Simulation summary

## CO2 (Pa-3)
HSE06+D3 results
lattice constant a: 5.663 Å
density: 1.609 g/cm³
mean distance to the nearest neighbour: 1.162 Å
lab value: a = 5.63 Å (C2 type), density = 1.56 g/cm³ (solid, solid)

## Ni2Ru3 (#166)
MACE-MPA-0 (machine-learned potential) results
bulk modulus: 248 GPa

## LaPdPt4 (Cmmm)
PBEsol results
volume: 18 Å³/atom

## 10H-silicon carbide (#156), -0.5% uniaxial strain along [0001]
PBEsol results
energy relative to the unstrained cell: 0.433 meV/atom
uniaxial stress, positive in tension: -2.691 GPa

## P2Se (#11), +1.5% biaxial strain in the (001) plane
revM11 results
computed smallest direct gap: 4.515 eV

## ordered Ga0.4Al0.6 (#166)
r²SCAN results
lattice constant a: 2.902 Å
lattice constant c: 33.74 Å
density: 4.462 g/cm³
mean distance to the nearest neighbour: 2.796 Å

## ZrFe4Au (#216), -1.5% biaxial strain in the (001) plane
r²SCAN results
density of states within about 0.2 eV of the Fermi level: 0.431 states/eV per atom
spin polarisation near the Fermi level: -19.33 %
largest spin moment on one atom: 2.628 μB
energy relative to the unstrained cell: 5.096 meV/atom
mean in-plane stress, positive in tension: -4.001 GPa

## ilmenite-type ZnGeO3 (R-3), on the lattice of ZnTiO3
HSE06 results
computed smallest direct gap: 4.121 eV

## iron monoaluminide (#74), +2% biaxial strain in the (001) plane
MS-PBEl results
remark: doubtful: it relaxed to a cell whose proportions differ from the given one's by over 8%
volume: 13 Å³/atom
lab value: unstrained FeAl (Pm-3m): volume = 12.32 Å³/atom (diffraction)

## Nb2IrAl3 (#194)
LDA results
volume: 15 Å³/atom

## AuBiS2 (#166), +1.5% biaxial strain in the (0001) plane
PBEsol results
computed band gap: 0.5 eV

## HfNi2Si2 (#139)
PBEsol results
phonon-limited resistivity at 300 K: 12 μΩ cm

## GeSi2N4 (Fd-3m), at 2.5 GPa
DD-r²SCANH results
computed band gap: 5.3 eV

## Mg4SnSSe4 (#160)
r²SCAN results
remark: without LO-TO splitting
highest zone-center phonon frequency: 328 cm-1

## Na2Pt3Se4 (#69)
vdW-DF3-opt2 results
remark: doubtful: it relaxed to a cell whose proportions differ from the given one's by over 8%
density of states within about 0.2 eV of the Fermi level: 0.179 states/eV per atom

## IrAuCu2 (#160)
PBEsol results
formation energy: 0.2 eV/atom